Calculated properties

In the lab, InP (F-43m) shows a Poisson's ratio of 0.36, a Knoop hardness of 4.51 GPa, a longitudinal speed of sound of 4.99 km/s, a transverse speed of sound of 3.1 km/s and a Debye temperature of 425 K.
Q: What does PBEsol give for ZB indium monophosphide?
A: The Poisson's ratio (Voigt–Reuss–Hill average) is 0.291, the empirical-model Hv is 4.889 GPa, the polycrystalline longitudinal sound velocity is 4.803 km/s, the S-wave velocity of the polycrystalline material is 2.606 km/s and the Debye temperature from elastic wave velocities is 294.5 K.

In experiments on AuIn2 (Fm-3m) at ambient pressure, the resistivity is 8 μΩ cm (295 K, quoted from Jan et al.).
Q: What does r²SCAN give for blue gold (AuIn2) (P = 4 GPa)?
A: The resistivity ρ at 300 K is 6 μΩ·cm.

Task: estimate the MS2 result for cubic cadmium difluoride (+2.4% equibiaxial strain in (001), other strain components zero).
Answer: elastic strain energy 10.21 meV/atom and average in-plane stress (tensile positive) 5.499 GPa

Q: What does r²SCAN give for hexagonal InCu2Sn in No. 187?
A: The lowest q = 0 optical phonon frequency ν_opt (minus sign if imaginary) is 113.1 cm⁻¹.

Q: What does PET-OMAD-S (machine-learned potential) give for tetragonal InGaAl2N4 in No. 111 (remark: without LO-TO splitting)?
A: The highest optical phonon frequency at Γ is 668 cm⁻¹.

Task: estimate the PET-OMAD-S (machine-learned potential) result for CaIrSi3 in I4mm.
Answer: Hill-averaged shear modulus GH 35.86 GPa, polycrystalline Young's modulus (Hill) 96.93 GPa, elastic constant C11 128.1 GPa, elastic constant C12 89.93 GPa, elastic constant C13 92.82 GPa and elastic constant C33 190.8 GPa

When PdZnF6 (R-3) is measured, the density is 4.9 g/cm³ (LiSbF6 type, X-ray) and a = 4.95, c = 13.69 Å (LiSbF6 type).
Q: What does PBEsol give for PdZnF6 in R-3?
A: The crystallographic density Dx is 4.878 g/cc, the ⟨dNN⟩ is 1.934 angstrom, the a-axis length is 4.977 angstrom, the cell parameter along the c axis is 13.61 angstrom and the mean Zn-site bond distance (CN = 6) is 2.014 angstrom.

Measurements on ScAl3 (Pm-3m) at ambient pressure find a Poisson's ratio of 0.201.
Task: estimate the PBEsol result for L12 scandium trialuminide (P = 10 GPa).
Answer: elastic constant C44 104.1 GPa, Poisson's ratio (Voigt–Reuss–Hill average) 0.203, polycrystalline longitudinal sound velocity 8.748 km/s, S-wave velocity of the polycrystalline material 5.343 km/s and Debye temperature from elastic wave velocities 705.7 K

Task: estimate the PBE result for AlB2-type ZrB2 in P6/mmm.
Answer: lowest q = 0 optical phonon frequency ν_opt (minus sign if imaginary) 451.1 cm⁻¹

Task: estimate the WC result for rhombohedral sodium azide (+1% axial strain in the [11-20] direction).
Answer: calculated direct gap Eg,dir 4.439 eV

Q: What does BLYP give for trigonal lanthanum oxyselenide (La2O2Se) in No. 164?
A: The direction-averaged hole mass mh (harmonic mean) is 1.069 mₑ.

In experiments on Al4C3 (R-3m) at ambient pressure, the volume is 11.42 Å³/atom (diffraction).
Q: What does AM05 give for rhombohedral tetraaluminium tricarbide (P = 4 GPa)?
A: The cell volume per atom is 11 Å^3/atom.

Task: estimate the PET-OMat-S (machine-learned potential) result for tetragonal tin monophosphide (SnP) in No. 107.
Answer: cell volume per atom 23 Å^3/atom

Experiment gives CoSi2 (Fm-3m) a volume of 12.87 Å³/atom (diffraction).
Task: estimate the PBEsol result for fluorite-type CoSi2 in Fm-3m.
Answer: cell volume per atom 12 Å^3/atom

Q: What does MACE-MPA-0 (machine-learned potential) give for rhombohedral zinc metasilicate (ZnSiO3) in No. 167?
A: The Hill-averaged shear modulus GH is 36.66 GPa, the polycrystalline Young's modulus (Hill) is 98.64 GPa, the elastic constant C11 is 212.5 GPa, the elastic constant C12 is 114.8 GPa, the elastic constant C13 is 55.47 GPa and the elastic constant C33 is 132.8 GPa.

In the lab, unstrained MgO (fcc, Fm-3m) shows a = 4.2 Å. In the lab, unstrained MgO (magnesia, Fm-3m) shows a density of 3.58 g/cm³.
Task: estimate the PBEsol result for rocksalt magnesium monoxide (-1% (111) biaxial strain).
Answer: a-axis length 4.187 angstrom, crystallographic density Dx 3.648 g/cc, ⟨dNN⟩ 2.093 angstrom, minimum first-shell distance around O 2.093 angstrom, distance from oxygen to the furthest atom in its first coordination sphere 2.093 angstrom and perpendicular strain ε⊥ along the (111) normal 0.357 %

In experiments on PbS (Fm-3m), a = 5.936 Å (halite, 298 K) and the density is 7.5 g/cm³ (cubic).
Q: What does r²SCAN give for galena (PbS) in Fm-3m?
A: The a-axis length is 5.975 angstrom, the crystallographic density Dx is 7.450 g/cc, the ⟨dNN⟩ is 2.987 angstrom and the mean interatomic distance between lead and its 6 nearest neighbouring atoms is 2.987 angstrom.

In the lab, unstrained GaP (zincblende, F-43m) shows a smallest direct gap of 2.78 eV (300 K, at zone centre).
Task: estimate the rSCAN result for zinc-blende GaP in F-43m (+1.5% biaxial strain in the (001) plane).
Answer: calculated direct gap Eg,dir 1.996 eV

As measured, unstrained ZnS (F-43m) has a volume of 20.51 Å³/atom (diffraction).
Task: estimate the PBEsol result for zincblende zinc monosulfide (+1.6% (001) biaxial strain).
Answer: cell volume per atom 19 Å^3/atom

Q: What does PBEsol give for tetragonal TaTiC2 in No. 129 (superlattice with 2/2 periodicity)?
A: The resistivity ρ at 300 K is 16 μΩ·cm.

Task: estimate the PET-OMAD-S (machine-learned potential) result for tetragonal In2NP in No. 115.
Answer: Hill-averaged shear modulus GH 39.25 GPa, polycrystalline Young's modulus (Hill) 103.0 GPa, elastic constant C11 170.2 GPa, elastic constant C12 36.14 GPa, elastic constant C13 70.47 GPa and elastic constant C33 125.4 GPa

As measured, TiS (hexagonal, P63/mmc) has a density of 4.46 g/cm³ (theoretical density).
Q: What does PBEsol give for tetragonal titanium monosulphide (TiS) in No. 129?
A: The crystallographic density Dx is 4.493 g/cc, the ⟨dNN⟩ is 2.438 angstrom, the a-axis length is 3.332 angstrom, the cell parameter along the c axis is 5.321 angstrom and the mean Ti-site bond distance (CN = 6) is 2.512 angstrom.

Task: estimate the PBEsol result for trigonal CdHgSe2 in No. 156.
Answer: cell volume per atom 29 Å^3/atom

Task: estimate the PBEsol result for cubic Ca3PbTe4 in No. 221 (remark: doubtful).
Answer: static k value 25